DFT results

Q: What does RPBE give for a (001)-oriented surface of rocksalt NbC (space group Fm-3m) (9.0 Å film)?
A: The work function is 3.4 eV.
Experimentally, NbC (Fm-3m) has a work function of 4.02 eV (298 K).

Task: estimate the r2SCAN meta-GGA result for a (100)-oriented surface of MnP-type CrP (8.0 Å film) (remark: doubtful).
Answer: work function 4.8 eV

Task: estimate the DFT (PBEsol) result for a neutral vacant selenium site in a sheet of HfSe2 (36-atom cell).
Answer: work function 4.8 eV

Q: What does LDA+SOC give for the (010) surface of Ru2Pt (space group Immm) (7.6 Å film)?
A: The work function is 5.3 eV.

Q: What does DFT (PBE) give for a (10-10)-oriented surface of hexagonal Y2In (space group P63/mmc) (4.6 Å film)?
A: The work function is 2.7 eV.

Task: estimate the DFT (PBEsol) result for a (100)-oriented surface of orthorhombic CoNi2Si6 (space group Immm) (3.8 Å film).
Answer: work function 4.7 eV

Task: estimate the DFT (PBEsol) result for a (100)-oriented surface of tetragonal NbAs (space group I41md) (6.9 Å film).
Answer: work function 4.6 eV

Q: What does DFT (PBE) give for a (100) thin film of Au5Ag (about 14 Å thick ({111} on the underlying cubic axes), with Zn for the outermost Au)?
A: The work function is 4.4 eV.

Task: estimate the WC result for a (100)-oriented surface of tetragonal LiAg3 (space group I4/mmm) (6.0 Å film).
Answer: work function 4.0 eV

Task: estimate the DFT-LDA result for neutral antisite indium on the germanium sublattice in a sheet of GeIn2Te4 (28-atom cell).
Answer: work function 5.2 eV

Q: What does r2SCAN meta-GGA give for a (101)-oriented surface of CuAl2-type Zr2Rh (8.4 Å film)?
A: The work function is 3.7 eV.

Q: What does DFT (PBEsol) give for the (010) surface of MoFeAl6 (space group C2/m) (7.3 Å film) (remark: doubtful)?
A: The work function is 4.5 eV.

Q: What does LAK give for a (10-11)-oriented surface of t-Te (14.8 Å film)?
A: The work function is 4.5 eV.
Measurements on Te (hexagonal, P3121) find a work function of 4.95 eV.

Q: What does DFT (PBE) give for a (101)-oriented surface of tetragonal BaNi2P2 (space group I4/mmm) (11.3 Å film)?
A: The work function is 4.1 eV.

Task: estimate the DFT (PBEsol) result for the (111) surface of L12 Fe3Ni (space group Pm-3m) (10.0 Å film).
Answer: work function 5.1 eV

Task: estimate the DFT (PBEsol) result for the (001) surface of HfGe2 (space group Cmcm) (7.5 Å film).
Answer: work function 4.2 eV

Task: estimate the DFT-LDA result for a sheet of CuClBr (space group Cm) (2 layers) (remark: doubtful).
Answer: work function 6.5 eV

Task: estimate the PBE+rVV10L result for a (010)-oriented surface of orthorhombic Ta2NbC3 (space group Immm) (9.0 Å film).
Answer: work function 3.6 eV

Task: estimate the DFT (PBE) result for a (110)-oriented surface of tetragonal TiVC2 (space group P4/mmm) (12.6 Å film).
Answer: work function 4.1 eV

Q: What does r2SCAN meta-GGA give for a (0001)-oriented surface of hexagonal Ti (space group P6/mmm) (14.9 Å film)?
A: The work function is 3.3 eV.
Experimentally, Ti (P63/mmc) has a work function of 4.45 eV ((0001) face).

Task: estimate the DFT (PBEsol) result for a (110)-oriented surface of half-Heusler ScPdSb (11.1 Å film).
Answer: work function 3.9 eV

Q: What does DFT (PBE) give for a (100)-oriented surface of monoclinic Co6Pd (space group C2/m) (4.2 Å film)?
A: The work function is 4.6 eV.

Task: estimate the DFT (PBEsol) result for the (010) surface of Pd2GeSi (space group Pmn21) (11.6 Å film).
Answer: work function 4.7 eV

Q: What does DFT (PBE) give for a (11-20)-oriented surface of trigonal AgCuAl3 (space group P3m1) (8.4 Å film)?
A: The work function is 4.4 eV.